Computed values

Within r²SCAN, MgCrAs (Amm2) is found to have a site magnetic moment (max.) of 3.51 μB, a volume magnetization μ$_{0M}$ of 0.00 T, a magnitude of the spin polarization at the Fermi level of 0.00 % and an energy change from FM to the most stable non-FM ordering of -309 meV per magnetic atom.
Within r2SCAN+U, FeTlF$_6$ (#148) is found to have a site magnetic moment (max.) of 4.09 μB, a volume magnetization μ$_{0M}$ of 0.00 T and an energy change from FM to the most stable non-FM ordering of -8 meV per magnetic atom.
Experiment gives FeP (Pnma) an ordered moment of 0.37 μB (MnP-type orthorhombic, helimagnetic, for Fe, neutron diffraction). Within r²SCAN, murashkoite (FeP) is found to have a site magnetic moment (max.) of 1.17 μB, a volume magnetization μ$_{0M}$ of 0.00 T, a magnitude of the spin polarization at the Fermi level of 0.00 % and an energy change from FM to the most stable non-FM ordering of -74 meV per magnetic atom.
Cu$_2$Bi$_3$Sb$_3$O$_{14}$ (#166) was studied in r²SCAN (remark: the magnetic order is undecided), where its site magnetic moment (max.) equals 0.77 μB, its volume magnetization μ$_{0M}$ equals 0.08 T, its magnitude of the spin polarization at the Fermi level equals 100 % and its energy change from FM to the most stable non-FM ordering equals 1 meV per magnetic atom.
VIrO$_5$ (#62) was studied in r2SCAN+U, where its site magnetic moment (max.) equals 0.37 μB, its volume magnetization μ$_{0M}$ equals 0.00 T, its magnitude of the spin polarization at the Fermi level equals 0.00 % and its energy change from FM to the most stable non-FM ordering equals -13 meV per magnetic atom.
Within r²SCAN, Sc3S2 (R-3m) is found to have a site magnetic moment (max.) of 0.24 μB, a volume magnetization μ$_{0M}$ of 0.10 T, a magnitude of the spin polarization at the Fermi level of 37 % and an energy change from FM to the most stable non-FM ordering of 6 meV per magnetic atom.
Within r²SCAN, Fe$_4$Ho$_3$Ge$_4$ (#71) (remark: 4f moments left out) is found to have a site magnetic moment (max.) of 2.66 μB, a volume magnetization μ$_{0M}$ of 0.00 T, a magnitude of the spin polarization at the Fermi level of 0.00 % and an energy change from FM to the most stable non-FM ordering of -81 meV per magnetic atom.
AlGa$_2$Fe$_6$ (#12) was studied in r²SCAN, where its site magnetic moment (max.) equals 2.73 μB, its volume magnetization μ$_{0M}$ equals 1.58 T, its magnitude of the spin polarization at the Fermi level equals 10 % and its energy change from FM to the most stable non-FM ordering equals 66 meV per magnetic atom.
GdV2O4 (I41/amd) was studied in r²SCAN, where its site magnetic moment (max.) equals 6.82 μB, its volume magnetization μ$_{0M}$ equals 0.00 T and its energy change from FM to the most stable non-FM ordering equals -72 meV per magnetic atom.
Within r²SCAN, OsMn (#221) is found to have a site magnetic moment (max.) of 3.26 μB, a volume magnetization μ$_{0M}$ of 1.31 T, a magnitude of the spin polarization at the Fermi level of 81 % and an energy change from FM to the most stable non-FM ordering of 72 meV per magnetic atom.
MnAs2O6 (P-31m) was studied in r2SCAN+U, where its site magnetic moment (max.) equals 4.34 μB, its volume magnetization μ$_{0M}$ equals 0.00 T and its energy change from FM to the most stable non-FM ordering equals -4 meV per magnetic atom.
SnCo$_8$Sc$_3$ (#156) was studied in r²SCAN, where its site magnetic moment (max.) equals 1.83 μB, its volume magnetization μ$_{0M}$ equals 0.79 T, its magnitude of the spin polarization at the Fermi level equals 67 % and its energy change from FM to the most stable non-FM ordering equals 31.9 meV per magnetic atom.